{"formula": "Ta2OsIrSi2", "sg": "Pmc2_1, orthorhombic", "xc": "DFT-PBE", "enthalpy of formation [eV atom⁻¹]": -0.68}
{"formula": "LiBeN", "sg": "Pnma, orthorhombic", "xc": "DFT-PBE", "enthalpy of formation [eV atom⁻¹]": -0.79}
{"formula": "OsTe2", "sg": "Pnnm, orthorhombic", "xc": "DFT-r2SCAN", "enthalpy of formation [eV atom⁻¹]": -0.15}
{"formula": "Ba2Sc4Ac2O11", "sg": "Pmmm, orthorhombic", "xc": "DFT-PBE", "enthalpy of formation [eV atom⁻¹]": -3.32}
{"formula": "BaSc2O4", "sg": "P2_1/m, monoclinic", "xc": "DFT-PBE", "enthalpy of formation [eV atom⁻¹]": -3.29}
{"formula": "Sr2FeSbO6", "sg": "C2/m, monoclinic", "xc": "DFT-r2SCAN", "enthalpy of formation [eV atom⁻¹]": -2.39}
{"formula": "NaZnAl3As4", "sg": "P-43m, cubic", "xc": "DFT-r2SCAN", "enthalpy of formation [eV atom⁻¹]": -0.45}
{"formula": "KFeCl4", "sg": "P2_1/m, monoclinic", "xc": "r²SCAN+U+rVV10", "enthalpy of formation [eV atom⁻¹]": -1.47}
{"formula": "natroxalate (NaCO2)", "experiment": "formation enthalpy -1323 kJ/mol for Na2C2O4 (powder, 298.15 K, solution calorimetry)", "xc": "DFT-PBE", "enthalpy of formation [eV atom⁻¹]": -1.54}
{"formula": "WNi2Os3", "sg": "P2_1/m, monoclinic", "xc": "DFT-PBE", "enthalpy of formation [eV atom⁻¹]": -0.05}
{"formula": "CoMnTe2", "sg": "Pccm, orthorhombic", "xc": "r²SCAN+rVV10", "enthalpy of formation [eV atom⁻¹]": -0.24}
{"formula": "Zn2In2Te5", "sg": "C2, monoclinic", "xc": "DFT-r2SCAN", "enthalpy of formation [eV atom⁻¹]": -0.51}
{"formula": "Sr3Rh7Cu8", "sg": "Cmmm, orthorhombic", "xc": "DFT-r2SCAN", "enthalpy of formation [eV atom⁻¹]": -0.13}
{"formula": "Tl2ZrCl6", "sg": "Fm-3m, cubic", "xc": "DFT-PBE", "enthalpy of formation [eV atom⁻¹]": -1.56}
{"formula": "LaBiO2Cl2", "sg": "Imma, orthorhombic", "xc": "r²SCANh", "enthalpy of formation [eV atom⁻¹]": -2.49}
{"formula": "Sr7Au3", "sg": "P6_3mc, hexagonal", "xc": "DFT-PBE", "enthalpy of formation [eV atom⁻¹]": -0.54}
{"formula": "BaCaRhH5", "sg": "Imm2, orthorhombic", "xc": "DFT-r2SCAN", "enthalpy of formation [eV atom⁻¹]": -0.61}
{"formula": "Ca3Co3Fe2O12", "sg": "I41/acd", "xc": "r²SCAN+U", "enthalpy of formation [eV atom⁻¹]": -1.85}
{"formula": "SbOF", "sg": "Pmn21", "xc": "DFT-PBE", "enthalpy of formation [eV atom⁻¹]": -1.71}
{"formula": "KLi2Fe6Ge4", "sg": "P6/mmm", "xc": "DFT-r2SCAN", "enthalpy of formation [eV atom⁻¹]": 0.19}
{"formula": "TiAuSn", "sg": "F-43m, cubic", "xc": "DFT-r2SCAN", "enthalpy of formation [eV atom⁻¹]": -0.27}
{"formula": "GeH3Cl", "sg": "Cmc2_1, orthorhombic", "xc": "r²SCAN+rVV10", "enthalpy of formation [eV atom⁻¹]": -0.25}
{"formula": "Cd2In4Bi3", "sg": "R-3m, rhombohedral", "xc": "DFT-r2SCAN", "enthalpy of formation [eV atom⁻¹]": 0.01}
{"formula": "CsI", "sg": "F-43m, cubic", "experiment": "CsI (Pm-3m): formation enthalpy -337 kJ/mol (298 K)", "xc": "DFT-PBE", "enthalpy of formation [eV atom⁻¹]": -1.48}